Calculated properties

compound; symmetry; case; theory; remark; result; experiment
Nb₄AlC₂P(112̄0) surface; P6̄m2; t_film = 6.4 Å; DFT (r2SCAN); -; surface energy 2.6 J m-2; -
CeRhPb; P6̄2m; neutral Ce-on-Rh antisite defect (Ce_Rh) (next to 3 Ce and 6 Pb), 27-atom simulation cell; v2-sregTM; -; "net spin magnetization integrated over the cell 2.581 μB; highest spin magnetic moment among all atomic sites 0.576 μB"; -
PdNb₂Te₆; C2/m; nanosheet, layer count 1; r²SCAN+D3(BJ); -; cleavage energy 0.4 J m-2; -
GaAlNP; Cm; neutral Ga-site vacancy (V_Ga) (next to 2 N), 36-atom supercell, elemental reference states; hybrid DFT (HSE06); doubtful: it includes the strain energy of another functional's geometry; ΔE_f 3.5 eV; -
Y₂ZnAl; Amm2; neutral Zn-on-Al antisite defect (Zn_Al), 24-atom simulation cell; BEEF-vdW; -; electronic DOS in a window of about ±0.4 eV centered on the Fermi energy 1.067 states/eV per atom; -
Mg₃MnO₄; Pmmm; N incorporated on the O sublattice (N_O) (site 1 of 3), sublattice concentration 1/16; hybrid DFT (HSE06); doubtful; "net spin magnetization integrated over the cell 0.000 μB; highest spin magnetic moment among all atomic sites 4.515 μB"; -
PtAuAl₄; P4/mmm; neutral Au-site vacancy (V_Au), 24-atom simulation cell; AM05; -; electronic DOS in a window of about ±0.4 eV centered on the Fermi energy 0.390 states/eV per atom; -
Sr₃Nb₄O₁₂; Im3̄; Hf incorporated on the Nb sublattice (Hf_Nb), sublattice concentration 1/8; r²SCAN+SOC; -; substitutional energy -2.3 eV; -
Cd₃Zn₃S₄Se₂; P4̄m2; neutral Se-site vacancy (V_Se), 24-atom supercell, elemental reference states; DFT (LDA); doubtful: it includes the strain energy of another functional's geometry; ΔE_f 3.2 eV; -
Ag₄TeSe₃S₂; Cm; -; WC; doubtful: it includes the strain energy of another functional's geometry; formation energy 0.0 eV atom⁻¹; -
hafnium(IV) nitride (Hf₃N₄); Pnma; -; DFT (LDA); -; calculated energy gap 0.9 eV; Hf3N4 (I-43d): band gap = 1.8 eV (at an unstated temperature, by x-ray absorption and emission)
Rh₂Zn(001) surface; I4/mmm; t_film = 10.9 Å; DFT (r2SCAN); -; surface energy 2.8 J m-2; -
Cu2Sb3; R-3c; (10-11) surface, 5.6 Å film; DFT (PBEsol); doubtful; electronic DOS in a window of about ±0.2 eV centered on the Fermi energy 0.307 states/eV per atom; -
BaSr₃Au₂O; Immm; -; DFT (PBEsol); -; cell volume per atom 29 A^3/atom; -
RbBe₂F₅; C2; -; hybrid DFT (HSE06); -; "calculated largest energy gap near the Fermi level 9.307 eV; calculated E_LUMO − E_HOMO 9.307 eV"; -
Ba₂MgPd₄Sb₃; P4̄m2; neutral B interstitial (Bᵢ), 30-atom supercell, elemental reference states; DFT (r2SCAN); -; ΔE_f 2.4 eV; -